{"compound": "BaPdZn2Ga", "space_group": "Imm2", "system": "at 2 GPa", "method": "MACE-MPA-0 (machine-learned potential)", "lowest zone-centre optic mode frequency (negative when imaginary) [cm^-1]": 19.72}
{"compound": "Ag3FSe", "space_group": "R3", "method": "DFT-PBEsol", "lowest zone-centre optic mode frequency (negative when imaginary) [cm^-1]": 57.86}
{"compound": "Al4AsNP2", "space_group": "P-4m2", "method": "DFT-r2SCAN", "lowest zone-centre optic mode frequency (negative when imaginary) [cm^-1]": 96.34, "orientation-averaged phonon thermal conductivity at 300 K [W m-1 K-1]": 24.54, "κ_lat ⊥ c at 300 K [W m-1 K-1]": 28.66, "isotopically pure lattice thermal conductivity κ_pure at 300 K, averaged over x, y and z [W m-1 K-1]": 24.54}
{"compound": "zirconium tin platinum sulfide ZrSnPtS6", "space_group": "P3m1", "system": "shear strain of +1.5% between the [11-20] and [1-100] directions", "method": "r2SCAN+D3(BJ)", "lowest zone-centre optic mode frequency (negative when imaginary) [cm^-1]": 24.40}
{"compound": "intermetallic Sr2PtPd3", "space_group": "R-3m", "system": "-0.8% biaxial strain parallel to (10-10)", "method": "PET-MAD-S 1.6 (machine-learned potential)", "lowest zone-centre optic mode frequency (negative when imaginary) [cm^-1]": 79.25}
{"compound": "cesium iridium sulfide CsIrS2", "space_group": "P-3m1", "method": "PET-MAD-S 1.6 (machine-learned potential)", "lowest zone-centre optic mode frequency (negative when imaginary) [cm^-1]": 55.28}
{"compound": "barium lanthanum ruthenium oxide Ba2LaRuO6", "space_group": "P-1", "method": "DFT-r2SCAN", "remark": "not the ground state", "lowest zone-centre optic mode frequency (negative when imaginary) [cm^-1]": 45.69}
{"compound": "β-trisilicon tetranitride", "system": "under 3 GPa pressure", "method": "DFT-r2SCAN", "lowest zone-centre optic mode frequency (negative when imaginary) [cm^-1]": 182.8, "orientation-averaged phonon thermal conductivity at 300 K [W m-1 K-1]": 191.1, "κ_lat ⊥ c at 300 K [W m-1 K-1]": 128.8, "lattice thermal conductivity parallel to c (300 K) [W m-1 K-1]": 315.7, "isotopically pure lattice thermal conductivity κ_pure at 300 K, averaged over x, y and z [W m-1 K-1]": 200.9, "measured": "Si3N4 (P63/m) at ambient pressure: thermal conductivity = 69 W/(m K) (in the basal plane, 300 K), thermal conductivity = 180 W/(m K) (along c, 300 K); Si3N4 (β, P63/m) at ambient pressure: thermal conductivity = 0.3 W/(cm K) (ceramic, 298 K, hot-pressed)"}